B2 iron monosilicide was studied in DFT (r2SCAN), where its shear modulus G equals 138 GPa and its elastic modulus (E) equals 355 GPa. As measured, FeSi (P213) has a shear modulus of 116.5 GPa (ultrasonic interferometry with synchrotron X-rays) and a Young's modulus of 310 GPa.
Within DFT (r2SCAN), ZrIrIn (space group P-62m) is found to have a formation enthalpy of -0.73 eV atom⁻¹.
nickel orthotitanate (Ni2TiO4) (space group Fd-3m) was studied in r2SCAN+U+rVV10, where its maximum magnetic moment on an individual atom equals 1.69 Bohr magnetons, its saturation magnetisation μ_0M_s equals 0.65 T and its energy gain of the FM state over the most stable alternative spin configuration equals 1 meV per magnetic atom.
Within isotropic Eliashberg theory in PBEsol, with spin-orbit coupling, ThTl3 (space group Pm-3m) is found to have a superconducting transition temperature from isotropic Eliashberg theory including spin-orbit coupling of 1.0 K.
Within DFT (r2SCAN), the (10-11) surface of BaZrSi3O9 (space group P-6c2) is found to have an E_surf of 1.50 J m⁻².
ReAsSe (space group Pmn21) was studied in r2SCAN+rVV10, where its shear modulus G equals 121 GPa and its elastic modulus (E) equals 289 GPa.
Within hybrid DFT (HSE06), ScGaO3 (space group P63/mmc) is found to have a formation enthalpy of -2.83 eV atom⁻¹.
Within hybrid DFT (HSE06), antiperovskite Li3HTe is found to have a theoretical lowest direct bandgap of 4.54 eV.
Within DFT (r2SCAN), Ni4SiB(101) surface (space group P4/nbm) (non-spin-polarized) is found to have an E_surf of 2.14 J m⁻².
Mg2AlTaO6 (space group R3) (temperature: 300) was studied in hybrid DFT (HSE06), where its HSE06 lattice thermal conductivity κ_lat in the c direction at room temperature from the phonon Boltzmann equation equals 8.70 W m⁻¹ K⁻¹.
Within r2SCAN+U, GdTiMoO6 (space group Pna21) (remark: without LO-TO splitting) is found to have a highest phonon wavenumber at q = 0 (without LO–TO splitting) of 840 cm⁻¹.
Within r2SCAN+U, K4NaCaNi6O12 (space group P1) is found to have a formation energy with respect to competing phases of 54 meV/atom.
KScBr4 (space group P21/c) was studied in hybrid DFT (HSE06), where its net magnetic moment μ equals 0.00 μB per atom.
Within hybrid DFT (HSE06), LiAlGe6 (space group P-1) is found to have a theoretical VBM–CBM gap of 0.57 eV.
Mg2CdV2O8 (space group P21/c) was studied in DFT (r2SCAN), where its compression modulus equals 64 GPa.
Within r2SCAN+rVV10, Li4ZnP2 (space group R3m) is found to have a calculated density of 2.63 g/cm³, a formation energy with respect to competing phases of 24 meV/atom and a crystal binding energy relative to isolated atoms of 2.88 eV atom⁻¹.
Within DFT-PBEsol, the (110) surface of YInSn2 (space group P4/mmm) is found to have a work function of 4.03 eV.
CuBe2AlO4 (space group P-3m1) was studied in r2SCAN+U, where its high-frequency dielectric constant ε_∞ equals 4.10, its minimum optical vibrational frequency equals 124 cm⁻¹, its highest zone-centre vibrational frequency including the LO shift equals 1029 cm⁻¹ and its width of the range with a negative dielectric constant within the 770–1250 cm⁻¹ window equals 94 cm⁻¹.
Within r2SCAN+rVV10, B2P2H10 (space group P1) is found to have a net magnetic moment μ of 0.00 μB per atom.
Cr2AlB2 MAB phase(111) surface was studied in DFT (r2SCAN), where its E_surf equals 2.40 J m⁻².
TlNi2O4 (space group Fd-3m) was studied in DFT (r2SCAN), where its formation energy with respect to competing phases equals 19 meV/atom and its DOS at the Fermi level equals 0.22 per eV per atom.
OsIrAl2 (space group Fm-3m) was studied in DFT (r2SCAN), where its compression modulus equals 254 GPa.
CsTa6S8 (space group P-6) was studied in DFT-PBEsol, where its calculated density equals 9.13 g/cm³ and its DOS at the Fermi level equals 0.21 per eV per atom.
Within r2SCAN+D4, for the best-conducting or the mean polarisation, Y2Hg9Ge4F24 (space group P-1) is found to have a lowest plasmon energy for the electric field along the most conductive direction or averaged over directions of 4.30 eV.